Calculated properties

- monoclinic Zn₂SeTe (Pm), Pm chemical order, 56% hetero-pairs: PBEsol E_form -0.52 eV atom⁻¹
- monoclinic Mg₄SSe₃ (Pm): PBEsol cell length a 6.688 angstrom, b-axis length 4.168 angstrom, cell parameter along the c axis 7.226 angstrom, density 3.018 g/cc, mean distance to the closest neighbouring atom 2.509 angstrom, interaxial angle β in the conventional cell 90.02 °
- Sc2TaNbO8 (I-4), -1% biaxial strain in the (001) plane: r2SCAN cell length a 4.945 angstrom, cell parameter along the c axis 10.55 angstrom, density 6.331 g/cc, mean distance to the closest neighbouring atom 1.925 angstrom, distance from tantalum to the closest atom in its first coordination shell 1.886 angstrom, largest Ta–ligand distance in the first coordination shell 1.886 angstrom
- In2VPO8 (Amm2), +1.2% biaxial strain in the (001) plane: r2SCAN electron band mass 0.60 m₀
- tetragonal Nb-Ni compound NbNi₄ (I4/m): MACE-MPA-0 (machine-learned potential) E_form -0.22 eV atom⁻¹
- tetragonal lutetium orthotantalate (P4̄m2): rSCAN (remark: doubtful: it includes the strain energy of another functional's geometry) E_form -3.47 eV atom⁻¹
- ReMoO6 (P4/mmm): r2SCAN volume 13.4 Å³/atom
- rhombohedral calcium hafnium arsenide CaHfAs₂ (R3̄m), -1% (0001) biaxial strain: MACE-MPA-0 (machine-learned potential) energy difference ΔE with respect to the unstrained lattice 1.947 meV/atom, average in-plane stress (tensile positive) -1.380 GPa
- orthorhombic cesium palladium fluoride CsPd₂F₅ (Imma), +0.75% (001) biaxial strain: PBE largest Cs–ligand distance in the first coordination shell 3.331 angstrom, lattice strain perpendicular to the (001) planes -0.736 %
- SnGeSSe, sheet: LDA cell length a 3.902 angstrom, b-axis length 4.255 angstrom, mean distance to the closest neighbouring atom 2.520 angstrom, thickness d from the bottommost to the topmost atom 2.642 angstrom
- hexagonal Ni-Cu-Sn compound Ni₂CuSn (P6̄m2): PBEsol density 8.386 g/cc, mean distance to the closest neighbouring atom 2.403 angstrom, cell length a 3.739 angstrom, cell parameter along the c axis 4.900 angstrom, average Ni-site bond length (8 nearest neighbors) 2.475 angstrom
- monoclinic sodium titanium tin oxide Na₈Ti₃SnO₁₂ (C2), external pressure of 8 GPa: PBEsol cell length a 5.264 angstrom, b-axis length 9.123 angstrom, cell parameter along the c axis 10.61 angstrom, density 4.220 g/cc, mean distance to the closest neighbouring atom 2.054 angstrom, distance from sodium to the closest atom in its first coordination shell 2.174 angstrom
- hexagonal sodium lithium oxide NaLiO₂ (P6₃/mmc): PBEsol (remark: doubtful) directionally averaged hole effective mass (harmonic mean) 2.226 m₀
- orthorhombic AlB₆N₆Sb (Fmm2): PBE+D3(BJ) density 3.101 g/cc, mean distance to the closest neighbouring atom 1.523 angstrom, cell length a 2.611 angstrom, b-axis length 6.371 angstrom, cell parameter along the c axis 38.33 angstrom, average Sb-site bond length (3 nearest neighbors) 2.507 angstrom
- tetragonal gallium aluminum phosphide GaAlP₂ (P4̄m2), -1% (001) biaxial strain: PET-OMAD-S (machine-learned potential) energy difference ΔE with respect to the unstrained lattice 1.518 meV/atom, average in-plane stress (tensile positive) -1.211 GPa
- chromium(III) bromide, sheet, isotropic in-plane strain of +0.5%: WC net spin moment 0.75 μB/atom
- tetragonal Ta-W-Pt compound Ta₃W₂Pt₅ (P4/mmm), -1.5% (001) biaxial strain: PBEsol cell length a 2.717 angstrom, cell parameter along the c axis 20.68 angstrom, density 20.51 g/cc, mean distance to the closest neighbouring atom 2.717 angstrom, distance from platinum to the closest atom in its first coordination shell 2.717 angstrom, largest Pt–ligand distance in the first coordination shell 2.850 angstrom
- monoclinic platinum palladium nickel silicide Pt₄PdNi₃Si₈ (Pm), -2.4% (001) biaxial strain: MACE-MPA-0 (machine-learned potential) energy difference ΔE with respect to the unstrained lattice 12.40 meV/atom, average in-plane stress (tensile positive) -6.034 GPa
- orthorhombic In₂GaNAs₂ (Imm2), +1.6% (010) biaxial strain: PBE cell length a 3.984 angstrom, b-axis length 12.12 angstrom, cell parameter along the c axis 5.699 angstrom, density 5.592 g/cc, mean distance to the closest neighbouring atom 2.305 angstrom, distance from indium to the closest atom in its first coordination shell 2.204 angstrom
- h-boron nitride (P6₃/mmc), uniaxial strain ∥ [112̄0]: -1%: rev-vdW-DF2 cell parameter along the c axis 6.581 angstrom, density 2.310 g/cc, mean distance to the closest neighbouring atom 1.442 angstrom, distance from nitrogen to the closest atom in its first coordination shell 1.442 angstrom, largest N–ligand distance in the first coordination shell 1.450 angstrom, average strain perpendicular to the loading direction 0.085 %; vs observed: unstrained BN (hexagonal (layered), P63/mmc): a = 2.504, c = 6.661 Å; unstrained BN (hexagonal, P63/mmc): density = 2.27 g/cm³ (theoretical density)
- trigonal magnesium mercury sulfide Mg₅HgS₆ (P3m1): PET-OMat-S (machine-learned potential) wavenumber of the lowest-lying optical phonon at the Brillouin zone centre (negative if imaginary) 29.41 cm^-1
- K2CdSiSe4 (I-4), +0.5% uniaxial strain along [110]: PET-OMAD-S (machine-learned potential) energy difference ΔE with respect to the unstrained lattice -0.038 meV/atom, uniaxial normal stress (compression negative) -0.079 GPa
- trigonal InBN₂ (P3m1): MACE-MPA-0 (machine-learned potential) E_form 0.16 eV atom⁻¹
- 2H-molybdenum(IV) telluride, uniaxial strain ∥ [11̄00]: +1.2%: rVV10 wavenumber of the lowest-lying optical phonon at the Brillouin zone centre (negative if imaginary) 22.52 cm^-1
- monoclinic hafnium carbide Hf₆C₅ (C2/m): r2SCAN volume 13.6 Å³/atom
- cubic germanium(IV) nitride (I4̄3d), +1.5% (111) biaxial strain, out-of-plane dimension fixed: PBEsol (remark: doubtful) calculated direct gap Eg,dir 1.545 eV
- hexagonal Cu-Cd compound Cu₂Cd (P6₃/mmc): PET-OMat-S (machine-learned potential) volume 14.8 Å³/atom
- Mg6ZnO7 (R-3m): PBE electron band mass 0.42 m₀
- orthorhombic europium dihydride (Pnma), +0.75% (001) biaxial strain: SevenNet-l3i5+D3(BJ) (machine-learned potential) volume 13.0 Å³/atom; vs observed: unstrained EuH2 (Pnma): volume = 14.20 Å³/atom (diffraction)
- orthorhombic La-Bi compound LaBi₂ (Cmmm): PBEsol density 9.981 g/cc, mean distance to the closest neighbouring atom 3.317 angstrom, cell length a 4.678 angstrom, b-axis length 16.99 angstrom, cell parameter along the c axis 4.662 angstrom, average Bi-site bond length (12 nearest neighbors) 3.555 angstrom
- KTlTeH6 (P42/mmc), at 3 GPa: LDA cell length a 5.515 angstrom, cell parameter along the c axis 7.758 angstrom, density 5.307 g/cc, mean distance to the closest neighbouring atom 2.141 angstrom, average distance from the H site to the atoms in its nearest-neighbour shell 1.976 angstrom
- Pb2HfTiO6 (R3m): PBE calculated direct gap Eg,dir 2.732 eV